At the r2SCAN level, B1 Ga2 Mn2 Y2 in C2/m (ε_biax = +0.5% in the (100) plane) shows a lattice parameter along the a axis of 10.43 Å, a b lattice parameter of 3.771 Å, a lattice parameter c of 7.134 Å, a theoretical density of 6.200 g/cm³, a mean nearest-neighbour (NN) spacing of 2.291 Å and a shortest bond length from Ga to its first coordination sphere of 2.450 Å.
According to HSE06+D3, Al1 Cl6 In1 in C2 (+0.5% [100] uniaxial strain) has a lattice parameter along the a axis of 6.256 Å, a b lattice parameter of 10.76 Å, a lattice parameter c of 6.393 Å, a theoretical density of 2.892 g/cm³, a mean nearest-neighbour (NN) spacing of 2.354 Å and a shortest bond length from Al to its first coordination sphere of 2.330 Å.
According to PBEsol, Co1 Cu3 Fe2 in Pm (at 2 GPa) has a lattice parameter along the a axis of 2.439 Å, a b lattice parameter of 4.107 Å, a lattice parameter c of 6.716 Å, a theoretical density of 8.993 g/cm³, a mean nearest-neighbour (NN) spacing of 2.433 Å and a shortest bond length from Fe to its first coordination sphere of 2.425 Å.
According to r2SCAN, Sb3 Sn1 in R-3m has a lattice parameter along the a axis of 8.616 Å, a lattice parameter c of 11.45 Å, a theoretical density of 6.549 g/cm³ and a mean nearest-neighbour (NN) spacing of 2.902 Å.
According to HSE06, β-Y₂Si₂O₇ (at 3 GPa) has a lattice parameter along the a axis of 6.837 Å, a b lattice parameter of 8.915 Å, a lattice parameter c of 4.701 Å, a theoretical density of 4.095 g/cm³, a mean nearest-neighbour (NN) spacing of 1.731 Å and a mean distance d_avg of the 6 nearest atoms from the Y site of 2.253 Å. As measured, Y2Si2O7 (C2/m) has a = 6.875, b = 8.97, c = 4.721 Å (powder diffraction, on the paper's own axes). As measured, Y2Si2O7 (keiviite, monoclinic, thortveitite group, C2/m) at ambient pressure has a density of 4.05 g/cm³.
According to PBEsol, Hf1 S4 Ti1 in I-4 (remark: doubtful) has a lattice parameter along the a axis of 5.540 Å.
At the r2SCAN level, Cd1 H10 K6 Zn1 in I-42m (ε_biax = -1% in the (001) plane) shows a lattice parameter along the a axis of 7.453 Å, a lattice parameter c of 11.49 Å, a theoretical density of 2.199 g/cm³, a mean nearest-neighbour (NN) spacing of 2.167 Å, a shortest bond length from H to its first coordination sphere of 1.651 Å and a longest H–neighbour distance in the first coordination sphere of 2.872 Å.
According to PBEsol, Ir6 Mn1 Ta1 in P4/mmm (ferromagnetic alignment) has a lattice parameter along the a axis of 5.438 Å, a lattice parameter c of 3.830 Å, a theoretical density of 20.37 g/cm³ and a mean nearest-neighbour (NN) spacing of 2.689 Å.
According to HSE06+D3, C26H10F2N4S2 in P-1 (at 1 GPa) has a lattice parameter along the a axis of 6.968 Å, a b lattice parameter of 7.695 Å, a lattice parameter c of 8.914 Å, a theoretical density of 1.693 g/cm³, a mean nearest-neighbour (NN) spacing of 1.216 Å and a shortest bond length from H to its first coordination sphere of 1.078 Å. Experiment gives C26H10F2N4S2 (P-1) a = 7.161, b = 7.949, c = 9.108 Å (on the paper's own axes).
According to r2SCAN, Au1 Ni1 Pd1 Zn3 in I4/mmm has a lattice parameter along the a axis of 3.962 Å, a lattice parameter c of 20.93 Å, a theoretical density of 11.28 g/cm³, a mean nearest-neighbour (NN) spacing of 2.594 Å, a shortest bond length from Zn to its first coordination sphere of 2.488 Å and a longest Zn–neighbour distance in the first coordination sphere of 3.010 Å.
According to PBE+U, Nd2MnGaO6 in P21/c has a lattice parameter along the a axis of 5.455 Å, a b lattice parameter of 5.842 Å, a lattice parameter c of 9.414 Å and a conventional unit-cell parameter β of 125.0 degrees.
At the PBEsol level, hexagonal FeGe (+2.4% [11-20] uniaxial strain) shows a lattice parameter along the a axis of 4.903 Å, a lattice parameter c of 3.972 Å, a theoretical density of 7.609 g/cm³, a mean nearest-neighbour (NN) spacing of 2.446 Å, a shortest bond length from Ge to its first coordination sphere of 2.443 Å and a longest Ge–neighbour distance in the first coordination sphere of 2.516 Å. Experimentally, FeGe (B35 (CoSn-type) kagome, above CDW transition, P6/mmm) has a = 4.983, c = 4.049 Å (single crystal, 150 K, synchrotron single-crystal XRD).
At the HSE06+D3 level, Bi3SbSeTe5 in R3m shows a lattice parameter along the a axis of 4.305 Å, a lattice parameter c of 61.55 Å, a theoretical density of 7.390 g/cm³, a mean nearest-neighbour (NN) spacing of 3.022 Å, a shortest bond length from Te to its first coordination sphere of 2.989 Å and a longest Te–neighbour distance in the first coordination sphere of 3.245 Å.
According to PBEsol, Cd5 Mg1 S6 in C222 has a lattice parameter along the a axis of 5.804 Å, a b lattice parameter of 17.40 Å, a lattice parameter c of 5.800 Å, a theoretical density of 4.417 g/cm³ and a mean nearest-neighbour (NN) spacing of 2.492 Å.
At the r2SCAN+rVV10 level, Cl2 O2 Pb2 Zn1 in C2/m (ε_biax = +3% in the (001) plane) shows a lattice parameter along the a axis of 11.84 Å, a b lattice parameter of 3.904 Å, a lattice parameter c of 7.354 Å, a theoretical density of 6.803 g/cm³, a mean nearest-neighbour (NN) spacing of 2.261 Å and a shortest bond length from Cl to its first coordination sphere of 2.681 Å.
According to r2SCAN, La3 O3 S1 in R-3 has a lattice parameter along the a axis of 7.008 Å, a lattice parameter c of 20.76 Å, a theoretical density of 5.604 g/cm³ and a mean nearest-neighbour (NN) spacing of 2.500 Å.
According to r2SCAN, Al3 La2 Zn5 in P-4m2 (at 3 GPa) has a lattice parameter along the a axis of 4.294 Å, a lattice parameter c of 10.41 Å, a theoretical density of 5.932 g/cm³, a mean nearest-neighbour (NN) spacing of 2.657 Å, a shortest bond length from La to its first coordination sphere of 3.261 Å and a longest La–neighbour distance in the first coordination sphere of 3.425 Å.
At the HSE06 level, Mg2CdZnS4 in Cm (R3m order) shows a lattice parameter along the a axis of 6.924 Å, a b lattice parameter of 3.998 Å, a lattice parameter c of 13.29 Å, a theoretical density of 3.250 g/cm³ and a mean nearest-neighbour (NN) spacing of 2.424 Å.
According to r2SCAN, TlFeSe2 in C2/m (-2% uniaxial strain along [010]) (remark: not the ground state; doubtful) has a lattice parameter along the a axis of 12.05 Å, a b lattice parameter of 5.148 Å, a lattice parameter c of 7.104 Å, a theoretical density of 7.129 g/cm³, a mean nearest-neighbour (NN) spacing of 2.463 Å and a shortest bond length from Tl to its first coordination sphere of 3.144 Å. Experiment gives TlFeSe2 (C2/m) a = 11.973, b = 5.49, c = 7.111 Å (X-ray diffraction, on the paper's own axes).
At the r2SCAN level, O4 Sr2 W1 in I4/mmm (ε_biax = +2% in the (100) plane) shows a lattice parameter along the a axis of 3.922 Å, a lattice parameter c of 13.20 Å, a theoretical density of 6.925 g/cm³, a mean nearest-neighbour (NN) spacing of 2.162 Å, a shortest bond length from W to its first coordination sphere of 1.961 Å and a longest W–neighbour distance in the first coordination sphere of 2.136 Å.
At the r2SCAN level, F1 Mn1 N1 in Pmn2₁ shows a lattice parameter along the a axis of 2.868 Å, a b lattice parameter of 4.778 Å, a lattice parameter c of 4.367 Å, a theoretical density of 4.881 g/cm³, a mean nearest-neighbour (NN) spacing of 1.894 Å and a shortest bond length from N to its first coordination sphere of 1.826 Å.
According to r2SCAN+rVV10, Nb2MoReSe8 in P3m1 has a lattice parameter along the a axis of 3.408 Å, a lattice parameter c of 25.59 Å, a theoretical density of 7.095 g/cm³, a mean nearest-neighbour (NN) spacing of 2.558 Å, a shortest bond length from Mo to its first coordination sphere of 2.549 Å and a longest Mo–neighbour distance in the first coordination sphere of 2.554 Å.
According to PBEsol, Fe1 In3 Ir4 in P4/mmm (ε_biax = +2.4% in the (001) plane) has a lattice parameter along the a axis of 4.320 Å, a lattice parameter c of 6.814 Å, a theoretical density of 15.27 g/cm³, a mean nearest-neighbour (NN) spacing of 2.725 Å, a shortest bond length from Ir to its first coordination sphere of 2.698 Å and a longest Ir–neighbour distance in the first coordination sphere of 3.055 Å.
At the r2SCAN level, Cu1 Ir3 Si4 Zr2 in P-4m2 (ε_biax = +2% in the (001) plane) shows a lattice parameter along the a axis of 4.004 Å, a lattice parameter c of 9.777 Å, a theoretical density of 9.905 g/cm³, a mean nearest-neighbour (NN) spacing of 2.481 Å, a shortest bond length from Si to its first coordination sphere of 2.304 Å and a longest Si–neighbour distance in the first coordination sphere of 2.396 Å.